Computed values

Na2O4SiSr in I-42m; SevenNet-l3i5 (machine-learned potential) (remark: without LO-TO splitting); highest phonon wavenumber at q = 0 (without LO–TO splitting) 831 cm-1
CdGaPSe in R3m; r2SCAN meta-GGA; volume 24.0 Å³/atom
ordered In0.5Al0.5P0.5Sb0.5 in P2221; DFT-LDA; minimum optical phonon frequency ω_min at the Γ point (imaginary modes negative) 48.20 cm-1
Au2LaZn2 in I4/mmm; r²SCAN-L; formation energy -0.57 eV per atom
CdO4S in I-4; DFT-LDA; volume 16.5 Å³/atom; vs experiment: CdO4S (Pmn21): volume = 12.12 Å³/atom (diffraction)
Pt3Au in Cmmm; CHGNet 0.3.0 (machine-learned potential); volume 16.4 Å³/atom
InAl4P2Sb3 in R3m, at 4 GPa; DFT (PBEsol); minimum optical phonon frequency ω_min at the Γ point (imaginary modes negative) 32.53 cm-1
AgTlGeF6 in P312, -4.5% biaxial strain in the (0001) plane; r2SCAN meta-GGA (remark: doubtful: two programs disagree under PBEsol); c-axis length 5.788 Å
Ag2Se in P212121; DFT (PBEsol) (remark: without LO-TO splitting); highest phonon wavenumber at q = 0 (without LO–TO splitting) 186 cm-1
AsSi2Ti6 in P-62m; DFT (PBEsol); B0 151 GPa
ScNb2Ru3 in P4/mmm; DFT (PBEsol); B0 214 GPa
tetradymite-type Sb2SeTe2; HSE06+D3(BJ) (remark: doubtful: the gap is so narrow that the bands may be crossed or inverted); computed bandgap energy 0.05 eV; vs experiment: band gap = 0.34 eV (296 K, optical transmission)